{"compound": "AsIn2Sb", "space_group": "P-4m2", "method": "SevenNet-l3i5 (machine-learned potential)", "volume [Å3/atom]": 33.0}
{"compound": "zinc-blende indium phosphide", "system": "(110)-plane biaxial strain: -1.2%", "observed": "unstrained InP (F-43m): volume 25.41 Å³/atom (diffraction)", "method": "LDA", "volume [Å3/atom]": 24.3}
{"compound": "BaO6SrZr2", "space_group": "Cmcm", "system": "(001)-plane biaxial strain: +1.6%", "method": "MACE-MPA-0 (machine-learned potential)", "volume [Å3/atom]": 15.2}
{"compound": "GaAlAsSb", "space_group": "R3m", "method": "rVV10", "volume [Å3/atom]": 27.4}
{"compound": "CdS5Zn4", "space_group": "R3m", "system": "(10-10)-plane biaxial strain: +2.4%", "method": "MACE-MPA-0 (machine-learned potential)", "volume [Å3/atom]": 21.9}
{"compound": "SnCO4", "space_group": "C2", "system": "at 7.5 GPa", "method": "PET-OMAD-S (machine-learned potential)", "volume [Å3/atom]": 9.9}
{"compound": "AsCa2Cl", "space_group": "P3m1", "system": "(0001)-plane biaxial strain: +3%", "method": "PET-MAD-S 1.6 (machine-learned potential)", "volume [Å3/atom]": 31.1}
{"compound": "C6Ta5Ti", "space_group": "Cmmm", "system": "uniaxial strain ∥ [100]: -0.75%", "method": "PET-MAD-S 1.6 (machine-learned potential)", "volume [Å3/atom]": 10.9}
{"compound": "CdPbSeTe", "space_group": "R3m", "system": "(0001)-plane biaxial strain: -1.5%", "method": "PBE", "volume [Å3/atom]": 28.7}
{"compound": "Pb2CdS3", "space_group": "P-3m1", "method": "PBE", "volume [Å3/atom]": 24.9}
{"compound": "Ga2Se3", "space_group": "P6122", "system": "at 3 GPa", "observed": "Ga2Se3 (Cc) at ambient pressure: volume 24.56 Å³/atom (diffraction)", "method": "PET-OMat-S (machine-learned potential)", "volume [Å3/atom]": 24.1}
{"compound": "O4SiW", "space_group": "Pnna", "method": "MACE-MPA-0 (machine-learned potential)", "volume [Å3/atom]": 13.8}
{"compound": "AlGaIn2Sb4", "space_group": "Cm", "method": "LDA", "volume [Å3/atom]": 30.8}
{"compound": "Ge3Pd8Si", "space_group": "Pmm2", "system": "pressurized to 4 GPa", "method": "r²SCAN", "volume [Å3/atom]": 14.5}
{"compound": "GeNi6Pd2Si7", "space_group": "Pm", "system": "uniaxial strain ∥ [010]: -0.75%", "method": "PBEsol", "volume [Å3/atom]": 12.7}
{"compound": "As2In4NP", "space_group": "P1", "system": "P1 ordered phase, 58% dissimilar pairs", "method": "r²SCAN", "volume [Å3/atom]": 24.1}
{"compound": "Co4GeSi3", "space_group": "R3", "system": "(0001)-plane biaxial strain: -1.5%", "method": "GFN1-xTB (tight binding)", "volume [Å3/atom]": 11.4}
{"compound": "rock-salt aluminum nitride", "observed": "AlN (P63mc): volume 10.43 Å³/atom (diffraction)", "method": "PET-OMat-S+D3(BJ) (machine-learned potential)", "volume [Å3/atom]": 8.2}
{"compound": "LiN2Nb", "space_group": "R-3m", "method": "r²SCAN", "volume [Å3/atom]": 10.4}
{"compound": "B2 CoFe", "system": "(001)-plane biaxial strain: -2.4%", "observed": "unstrained CoFe (Pm-3m): volume 11.66 Å³/atom (diffraction)", "method": "PET-OMat-S (machine-learned potential)", "volume [Å3/atom]": 11.3}
{"compound": "Ge3Si", "space_group": "R-3m", "system": "(0001)-plane biaxial strain: +1.5%", "method": "PET-MAD-S 1.6 (machine-learned potential)", "volume [Å3/atom]": 22.7}
{"compound": "HfSe4V", "space_group": "P-3m1", "system": "(0001)-plane biaxial strain: -1%", "method": "PBE+D3(BJ)", "volume [Å3/atom]": 21.2}
{"compound": "Al4Ga2NP5", "space_group": "P3m1", "method": "PBEsol", "volume [Å3/atom]": 18.8}
{"compound": "BGe2V", "space_group": "P3m1", "method": "PET-OMat-S (machine-learned potential)", "volume [Å3/atom]": 15.4}
{"compound": "cubic cesium lead fluoride", "space_group": "Pm-3m", "system": "(001)-plane biaxial strain: +2%", "observed": "unstrained CsPbF3 (Pm-3m): volume 21.77 Å³/atom (diffraction)", "method": "WC", "volume [Å3/atom]": 23.4}
{"compound": "BrCl5Cs2InY", "space_group": "I4mm", "method": "PET-OMat-S (machine-learned potential)", "volume [Å3/atom]": 38.7}
{"compound": "AgNi", "space_group": "P4/mmm", "system": "-1.2% uniaxial strain along [001]", "method": "PBEsol", "volume [Å3/atom]": 13.4}
{"compound": "Lu2ScAlO6", "space_group": "P4/mmm", "method": "PBE", "volume [Å3/atom]": 11.3}
{"compound": "YF3 (yttrium fluoride)", "space_group": "Pnma", "observed": "volume 11.95 Å³/atom (diffraction)", "method": "PBE", "volume [Å3/atom]": 12.9}
{"compound": "hexagonal LaCl3", "space_group": "P63/m", "method": "r²SCAN", "volume [Å3/atom]": 26.8}
{"compound": "Ge3SiZr4", "space_group": "Pmm2", "method": "PET-OMat-S (machine-learned potential)", "volume [Å3/atom]": 21.4}
{"compound": "O8SiSn6", "space_group": "P63mc", "system": "uniaxial strain ∥ [0001]: -0.5%", "observed": "unstrained O8SiSn6 (P63mc): volume 18.77 Å³/atom (diffraction)", "method": "PBE", "volume [Å3/atom]": 19.0}